Computed values

Calculations on YAgF4 (space group R-3m, #166) with PBE yield a lattice constant a of 3.970 Å and a lattice constant c of 20.11 Å.
With PBE, we obtain for Ca3ZnCu2O6 (space group P2/m, #10) a lattice constant a of 5.040 Å, a lattice constant b of 3.925 Å, a lattice constant c of 7.489 Å and a β of the conventional cell of 97.97 °.
With PBE, we obtain for Ge4SiC (space group P3m1, #156) a lattice constant a of 3.790 Å and a lattice constant c of 9.333 Å.
Calculations on CuZr (space group R-3m, #166) with PBEsol yield a lattice constant a of 4.562 Å, a lattice constant c of 5.590 Å, a density of 7.654 g/cm³, a mean distance to the nearest neighbour of 2.794 Å and a mean distance from Zr to its 8 nearest neighbours of 2.794 Å. When CuZr (amorphous) is measured, the density is 7.404 g/cm³.
With PBEsol, we obtain for Si substituting for Ga (Si_{Ga}) (site 1 of 3) in Ga3Al3P2As4 (space group P3m1, #156) (1 in 9) a lattice constant a of 3.953 Å, a lattice constant c of 19.44 Å, a mean distance from the doped site to its 4 nearest neighbours of 2.353 Å and a change in volume per atom of -0.034 %.
Calculations on IrSeTe (space group R3, #146) with PBE yield a lattice constant a of 8.932 Å and a lattice constant c of 10.97 Å.
Calculations on In substituting for Al (In_{Al}) (site 3 of 3) in ordered Ba0.5Sr0.5Al4 (space group C2/m, #12) (1 in 24) with PBE yield a lattice constant a of 6.381 Å, a lattice constant b of 11.40 Å, a lattice constant c of 6.402 Å, a mean distance from the doped site to its 5 nearest neighbours of 2.815 Å and a change in volume per atom of 1.315 %.
With PBEsol, we obtain for tantalum(V) oxide (space group Cmmm, #65) a lattice constant a of 3.845 Å, a lattice constant b of 13.01 Å, a lattice constant c of 3.863 Å, a density of 7.595 g/cm³, a mean distance to the nearest neighbour of 1.936 Å and a shortest distance between two atoms of 1.903 Å. When Ta2O5 (phase not stated) is measured, the density is 8.2 g/cm³ (printed as specific gravity).
Calculations on F substituting for O (F_{O}) (4-fold site) in ordered Sn0.5Si0.5O2 (space group Cmmm, #65) (1 in 16) with PBEsol yield a lattice constant a of 6.154 Å, a lattice constant b of 6.639 Å, a lattice constant c of 3.108 Å, a mean distance from the doped site to its 4 nearest neighbours of 2.201 Å and a change in volume per atom of 6.232 %.
Calculations on Na2TaAsO6 (space group R-3, #148) with PBE yield a lattice constant a of 5.362 Å, a lattice constant c of 13.17 Å, a density of 6.043 g/cm³, a mean distance to the nearest neighbour of 1.974 Å and a mean distance from Na to its 3 nearest neighbours of 2.404 Å.
Calculations on PbSnO2 (space group Imma) with rev-vdW-DF2 yield a lattice constant a of 5.536 Å, a lattice constant b of 5.592 Å, a lattice constant c of 9.956 Å, a density of 7.714 g/cm³, a mean distance to the nearest neighbour of 2.257 Å and a mean spacing of the layers of 4.978 Å.
With PBEsol, we obtain for thallium gallium ditelluride (space group I4/mcm, #140) a lattice constant a of 8.351 Å, a lattice constant c of 6.765 Å, a density of 7.453 g/cm³, a mean distance to the nearest neighbour of 2.836 Å and a mean distance from Te to its 2 nearest neighbours of 2.654 Å. As measured, it has a = 8.43, c = 6.858 Å (TlSe type, 298 K, X-ray powder diffraction).
With PBE, we obtain for Sn substituting for Al in AlGaAs2 (space group I-4m2) (1 in 8) a lattice constant a of 8.210 Å, a lattice constant c of 11.57 Å, a mean distance from the doped site to its 4 nearest neighbours of 2.667 Å and a change in volume per atom of 2.449 %.
Calculations on InAlPSb (space group P3m1) with PBEsol yield a lattice constant a of 4.238 Å, a lattice constant c of 6.953 Å, a density of 4.521 g/cm³, a mean distance to the nearest neighbour of 2.489 Å and a shortest distance between two atoms of 2.376 Å.
Calculations on Ta substituting for Nb (Ta_{Nb}) in Nb2CS2 (space group R-3m, #166) (7.14% Ta) with PBE+D3(BJ) yield a lattice constant a of 3.251 Å, a lattice constant c of 25.01 Å, a mean distance from the doped site to its 6 nearest neighbours of 2.343 Å and a change in volume per atom of 0.124 %.
With PBEsol, we obtain for MgLa2TiO6 (space group P21/c) a lattice constant a of 5.532 Å, a lattice constant b of 5.582 Å, a lattice constant c of 9.580 Å, a density of 6.125 g/cm³, a mean distance to the nearest neighbour of 2.055 Å and a β of the conventional cell of 125.2 °. In the lab, it shows a = 5.564 Å (powder XRD, on the paper's own axes).